Task: estimate the PET-OMat-S (machine-learned potential) result for KTO (R3m, #160).
Answer: mean atomic volume 13.1 Å3/atom
Experimentally, KTaO3 (Pm-3m) has a volume of 12.69 Å³/atom (298 K, diffraction).

Q: What does MACE-MPA-0 (machine-learned potential) give for MgZnO2 (P3m1) (at 15 GPa)?
A: The mean atomic volume is 11.1 Å3/atom.

Task: estimate the PET-OMAD-S+D3(BJ) (machine-learned potential) result for B2NP (Cmm2, #35) (at 4.5 GPa).
Answer: mean atomic volume 10.8 Å3/atom

Q: What does r2SCAN meta-GGA give for ordered NiSi0.25Ge0.75 (Pm, #6) (uniaxial strain ε = +2% along [010])?
A: The mean atomic volume is 13.0 Å3/atom.

Task: estimate the DFT-LDA result for ZrNb2CN2 (P3m1, #156).
Answer: mean atomic volume 11.1 Å3/atom

Q: What does GGA-PBEsol give for bismuth sodium titanate (P4/mmm, #123)?
A: The mean atomic volume is 11.5 Å3/atom.

Q: What does r2SCAN meta-GGA give for rhodium triantimonide (Im-3, #204)?
A: The mean atomic volume is 25.2 Å3/atom.
As measured, RhSb3 (Im-3) has a volume of 24.59 Å³/atom (diffraction).

Q: What does GGA-PBEsol give for MgAl2SnO6 (R32, #155) (at 4 GPa)?
A: The mean atomic volume is 9.4 Å3/atom.

Q: What does GGA-PBE give for Fe2Ni (Cmmm, #65)?
A: The mean atomic volume is 11.5 Å3/atom.

Task: estimate the GGA-PBEsol result for Hf3Ni2Si3 (Cmcm, #63) (biaxially strained by +3.6% in the (100) plane).
Answer: mean atomic volume 15.5 Å3/atom
As measured, unstrained Hf3Ni2Si3 (Cmcm) has a volume of 15.35 Å³/atom (diffraction).

Q: What does PET-MAD-S 1.6 (machine-learned potential) give for MgZn3O4 (P3m1) (+1% biaxial strain in the (0001) plane)?
A: The mean atomic volume is 11.9 Å3/atom.

Q: What does MACE-MPA-0 (machine-learned potential) give for Al4B4Sb5As3 (P3m1, #156)?
A: The mean atomic volume is 21.7 Å3/atom.

Q: What does GGA-PBE give for K2PbSiTe4 (C2/m, #12) (biaxially strained by -1.5% in the (001) plane)?
A: The mean atomic volume is 33.6 Å3/atom.

Task: estimate the DFT-LDA result for defect chalcopyrite HgAl2Te4.
Answer: mean atomic volume 30.2 Å3/atom

Q: What does EAM (force field) give for PdPt2 (Immm, #71)?
A: The mean atomic volume is 14.8 Å3/atom.

Q: What does PET-OMat-S (machine-learned potential) give for Ba3Cd2Sb4 (C2/m) (+1% uniaxial strain along [010])?
A: The mean atomic volume is 36.1 Å3/atom.
In the lab, unstrained Ba3Cd2Sb4 (C2/m) shows a volume of 34.31 Å³/atom (120 K, diffraction).